First-principles data

Task: estimate the DFT (PBEsol) result for MnZnS2 (manganese zinc sulfide) (Cm, monoclinic) (-0.5% biaxial strain in the (001) plane).
Answer: maximum spin magnetic moment on a single atom 4.562 μB

Experimentally, InCrO3 (Pnma) has an ordered moment of 2.5 μB (for Cr, at 1.5 K, by neutron diffraction, on a polycrystal).
Task: estimate the hybrid DFT (HSE06) result for InCrO3 (indium chromium oxide) (R3c, rhombohedral).
Answer: maximum spin magnetic moment on a single atom 2.893 μB

In the lab, unstrained MnO3Ti (R3c) shows an ordered moment of 3.9 μB (for Mn, 2 K, neutron diffraction).
Q: What does DFT (PBE) give for MnO3Ti-II (-1.5% biaxial strain in the (0001) plane)?
A: The maximum spin magnetic moment on a single atom is 4.211 μB, the energy difference ΔE with respect to the unstrained lattice is 4.784 meV/atom and the average in-plane stress (tensile positive) is -4.471 GPa.

Task: estimate the PBE+U result for NaMn5F12 (sodium manganese fluoride) (Cmmm, orthorhombic).
Answer: maximum spin magnetic moment on a single atom 4.670 μB

Task: estimate the PBE+U result for Y2Co2Al2O9 (yttrium cobalt aluminum oxide) (Pbam, orthorhombic).
Answer: maximum spin magnetic moment on a single atom 2.920 μB

Task: estimate the DFT (PBE) result for MoCrSi2 (P21) (-2.4% biaxial strain in the (001) plane, other dimensions held) (remark: doubtful).
Answer: maximum spin magnetic moment on a single atom 1.149 μB

Task: estimate the PBE+U result for MnFe2Nb2O8 (manganese iron niobium oxide) (C2/c, monoclinic).
Answer: maximum spin magnetic moment on a single atom 4.610 μB

Q: What does PBEsol+U give for La2NiSnO6 (lanthanum nickel tin oxide) (Fm-3m, cubic) (at 10 GPa)?
A: The maximum spin magnetic moment on a single atom is 1.650 μB.

Q: What does DFT (PBEsol) give for MnSnO3 (manganese tin oxide) (R3c, rhombohedral) (-1% biaxial strain in the (0001) plane) (remark: doubtful: differences from other cells or methods may come from unequal k-meshes, smearings or other settings)?
A: The maximum spin magnetic moment on a single atom is 3.872 μB.

Q: What does DFT (PBEsol) give for CoAuIn2 intermetallic (Cmmm, orthorhombic) (remark: doubtful)?
A: The maximum spin magnetic moment on a single atom is 1.068 μB.

Task: estimate the DFT (PBEsol) result for NbVO4 (niobium vanadium oxide) (Cmmm, orthorhombic) (remark: not the ground state).
Answer: maximum spin magnetic moment on a single atom 1.105 μB

Task: estimate the PBE+U result for spinel Mg2O4V (spins alternating (001) planes).
Answer: maximum spin magnetic moment on a single atom 1.122 μB

Q: What does DFT (r2SCAN) give for KNiTiF7 (potassium nickel titanium fluoride) (Cmcm, orthorhombic)?
A: The maximum spin magnetic moment on a single atom is 1.780 μB.

As measured, CoF2 (P42/mnm) has an ordered moment of 2.57 μB (rutile, powder, for Co, neutron diffraction).
Q: What does DFT (r2SCAN) give for CoF2 (P42/mnm)?
A: The maximum spin magnetic moment on a single atom is 2.592 μB.

Task: estimate the hybrid DFT (HSE06) result for CCo2O (P-6m2, hexagonal).
Answer: maximum spin magnetic moment on a single atom 1.384 μB

Q: What does DFT (PBE) give for BCFe6 (Pmc21, orthorhombic)?
A: The maximum spin magnetic moment on a single atom is 2.240 μB.